Task: estimate the PBEsol+SOC result for Hf₂FeCo₆ (C2/m, #12).
Answer: net magnetic moment 0.86 μB per atom

Q: What does HSE06 give for CoMnO2F2 (Cmmm) (on the lattice of CrMnO2F2)?
A: The net magnetic moment is 1.00 μB per atom.

Q: What does PBEsol give for BaIrPtO₆ (P312, #149) ((0001) biaxial strain, ε = +0.5%)?
A: The net magnetic moment is 0.16 μB per atom.

Q: What does vdW-DF-cx give for Mn₄AgC₂As (P6̄m2, #187)?
A: The net magnetic moment is 1.01 μB per atom.

Task: estimate the LDA result for TiCoGe (P6̄2m, #189).
Answer: net magnetic moment 0.00 μB per atom

Q: What does HSEsol give for Co3CuAl3 (R3m) (+3% uniaxial strain along [0001])?
A: The net magnetic moment is 0.74 μB per atom.

Task: estimate the vdW-DF2 result for ZnCoS₂ (P4̄m2, #115) (with the lattice vectors of ZnCoSe₂).
Answer: net magnetic moment 0.00 μB per atom

Q: What does r²SCAN give for Ti₄WCu₃ (P4/mmm, #123)?
A: The net magnetic moment is 0.30 μB per atom.

Q: What does LDA give for U₂Pt₂Sn (P4/mbm, #127) (under +4.5% shear between [100] and [001])?
A: The net magnetic moment is 0.68 μB per atom.

Q: What does r²SCAN give for Ni₇Si (Fm3̄m, #225) (+2.4% [111] uniaxial strain)?
A: The net magnetic moment is 0.45 μB per atom.

Task: estimate the SCAN+rVV10 result for L12 FePt₃ ((001) biaxial strain, ε = +1.6%) (remark: not the ground state).
Answer: net magnetic moment 1.14 μB per atom
In experiments on unstrained Fe0.25Pt0.75 (alloy, Fm-3m), the saturation moment per atom is 0.94 μB (4.2 K, magnetization).

Task: estimate the LDA result for Ti₃MoRu₃Co (P4mm, #99).
Answer: net magnetic moment 0.14 μB per atom